DFT results

crystal, symmetry, case, lab value, method, remark, result
CsCl-type SiRu, "Pm3̄m, cubic", -, "density = 8.5 g/cm³ (β, B2), a = 2.9 Å (α, CsCl type)", DFT-PBEsol, -, density 8.703 g/cm³; mean distance to the nearest neighbour 2.520 Å; lattice constant a 2.910 Å; mean distance from the Si site to its 8 nearest neighbours 2.520 Å
rock salt lanthanum phosphide, "Fm3̄m, cubic", -, volume = 27.34 Å³/atom (diffraction), DFT-PBEsol, -, volume 26.7 Å³/atom
rock-salt RbF, Fm-3m, at 3 GPa, RbF (Fm-3m) at ambient pressure: volume = 22.43 Å³/atom (diffraction), PET-OMAD-S (machine-learned potential), -, volume 20.3 Å³/atom
BeTe, F-43m, -, band gap = 2.7 eV (zincblende), r2SCAN+SOC, -, calculated band gap 2.09 eV
CsCl-type RhIn, -, -, -, DFT-PBEsol, without LO-TO splitting, highest zone-center phonon 179 cm-1
titanium orthosilicate, "Cmmm, orthorhombic", -, -, SevenNet-l3i5 (machine-learned potential), -, shear modulus (Hill average) 134.2 GPa; Young's modulus (Hill average) 335.2 GPa; Poisson's ratio (Hill average) 0.249; longitudinal speed of sound in a polycrystal 9.834 km/s; transverse speed of sound in a polycrystal 5.687 km/s; elastic Debye temperature 892.6 K
calcium nickel germanide (CaNi₂Ge₂), "I4/mmm, tetragonal", -, -, PET-OMAD-S (machine-learned potential), -, shear modulus (Hill average) 37.51 GPa; Young's modulus (Hill average) 99.24 GPa; elastic constant C11 161.4 GPa; elastic constant C12 35.15 GPa; elastic constant C13 76.90 GPa; elastic constant C33 142.7 GPa
AlB2N2P, I-4m2, -3.6% uniaxial strain along [100], -, DFT-PBEsol, -, lattice constant c 12.82 Å; density 3.281 g/cm³; mean distance to the nearest neighbour 1.743 Å; shortest distance from B to its first shell of neighbours 1.665 Å; longest distance from B to its first shell of neighbours 1.910 Å; mean transverse strain 0.577 %